ordered In$_{0.75}$Ga$_{0.25}$Se (space group P2$_1$/m) | HSE06@PBE | computed smallest direct gap 1.033 eV
orthorhombic PtSi (space group Pnma) | DFT-r2SCAN | formation energy -0.69 eV per atom [experimental value: formation enthalpy = -120 kJ/mol, or -0.62 eV/atom (298.15 K)]